Simulation summary

CaSn<sub>2</sub>Te<sub>3</sub> in No. 71; PBEsol; calculated band gap: 0.56 eV
Fe3GaSi2 in P6/mmm, Co substituting for Fe, 11.1% Co; PBEsol; density of states within about 0.4 eV of the Fermi energy: 0.655 states/eV per atom; spin polarization ratio near the Fermi energy: -52.29 %; total magnetic moment per cell: 10.81 μB; maximum atom-resolved spin moment: 1.494 μB
K2NaAlP2 in Ibam, Sr substituting for K, 1 in 8; LDA (remark: doubtful); total magnetic moment per cell: 0.000 μB; maximum atom-resolved spin moment: 0.000 μB
Ga<sub>7</sub>P<sub>3</sub>As<sub>4</sub> in No. 44, neutral As vacancy defect (site 4 of 4), 28-site supercell; HSE06; calculated maximum bandgap in the neighbourhood of the Fermi energy: 0.511 eV; calculated energy gap between occupied and unoccupied states: 0.000 eV
Cd5Zn2STe6 in P1; evGW@r2SCAN; calculated maximum bandgap in the neighbourhood of the Fermi energy: 1.677 eV; calculated energy gap between occupied and unoccupied states: 1.677 eV
MgCd<sub>2</sub>Zn<sub>4</sub>O<sub>7</sub> in No. 8, neutral O vacancy defect (site 5 of 7), 42-atom host supercell, chemical potentials taken from the elemental phases; HSE06 (remark: doubtful: it includes the strain energy of another functional's geometry); formation energy E<sub>f</sub>: 3.75 eV
zinc-blende CdSe, Zr atom occupying a Cd lattice site, 1/16 substitution; r2SCAN (remark: doubtful: the moment doesn't fit the electron count, so bands are partly filled on this k-mesh); total magnetic moment per cell: 1.878 μB; maximum atom-resolved spin moment: 0.972 μB
SrLaPd<sub>2</sub>As<sub>2</sub> in No. 164, (11-20) slab, 4.3 Å thin film; PBEsol; surface formation energy: 1.18 J/m2
Li<sub>2</sub>BaSiTe<sub>4</sub> in No. 121, (100) slab, 15.0 Å thin film; PBEsol; E<sub>vac</sub> − E<sub>CBM</sub>: 4.41 eV
V<sub>2</sub>CS<sub>2</sub> in No. 166, Se atom occupying a S lattice site, 1/14 substitution; r2SCAN+D3(BJ); a-axis lattice constant: 3.051 Å; c lattice constant: 25.30 Å; average distance from the dopant site to its 3 nearest neighbors: 2.478 Å; relative change in mean atomic volume: 0.909 %
Y<sub>2</sub>Se<sub>3</sub> in No. 167, (10-11) slab, 8.8 Å thin film; LDA; E<sub>vac</sub> − E<sub>CBM</sub>: 4.71 eV
TiPdZnAl in No. 216, neutral antisite Pd on the Zn sublattice, 32-site supercell; PBEsol; density of states within about 0.4 eV of the Fermi energy: 0.550 states/eV per atom
6H hexagonal perovskite Ba<sub>3</sub>SrTa<sub>2</sub>O<sub>9</sub>; HSE06; a-axis lattice constant: 6.075 Å; c lattice constant: 15.52 Å; vs lab value: a = 6.078, c = 15.336 Å (diffraction)
TiNbSi<sub>4</sub> in No. 12; PET-OMAD-S (machine-learned potential); enthalpy of formation: -0.61 eV/atom
HfFe<sub>4</sub>Pt in No. 216, Ta atom occupying a Hf lattice site, 1/4 substitution; PBEsol; density of states within about 0.4 eV of the Fermi energy: 0.968 states/eV per atom; spin polarization ratio near the Fermi energy: -19.81 %; total magnetic moment per cell: 29.99 μB; maximum atom-resolved spin moment: 1.972 μB
SrLaRu2Ge2 in P4mm, Ba substituting for La, 1 in 4; HSEsol; density of states within about 0.4 eV of the Fermi energy: 0.456 states/eV per atom
K<sub>2</sub>SiAs<sub>2</sub> in No. 72; r2SCAN+D3(BJ); calculated maximum bandgap in the neighbourhood of the Fermi energy: 1.334 eV; calculated energy gap between occupied and unoccupied states: 1.334 eV
MgRh<sub>2</sub>Pt in No. 123, Pd atom occupying a Rh lattice site, 1/16 substitution; HSE06; ΔE<sub>sub</sub>: -0.24 eV
Pd<sub>3</sub>In in No. 194; r2SCAN+rVV10; calculated band gap: 0.00 eV
Cr<sub>3</sub>B<sub>2</sub> in No. 127, neutral H interstitial defect, 30-site supercell; MVS; density of states within about 0.4 eV of the Fermi energy: 0.787 states/eV per atom
Nb<sub>2</sub>C in No. 60, Cr atom occupying a Nb lattice site, 1/16 substitution; r2SCAN; a-axis lattice constant: 4.926 Å; lattice constant b: 6.225 Å; c lattice constant: 5.391 Å; average distance from the dopant site to its 3 nearest neighbors: 2.062 Å; relative change in mean atomic volume: -1.882 %
Cm<sub>3</sub>CdO<sub>4</sub> in No. 221; PBEsol (remark: not the ground state; doubtful); calculated band gap: 0.00 eV
monoclinic GaTe in No. 12, 2D sheet, 1 layer thick; LDA; calculated band gap: 1.51 eV; vs lab value: GaTe (C2/m): band gap = 1.67 eV (nanostructure, 4 layers, room-temperature photoluminescence peak)
Ta3MoSi2C6 in P3m1; r2SCAN+rVV10; density of states within about 0.4 eV of the Fermi energy: 0.364 states/eV per atom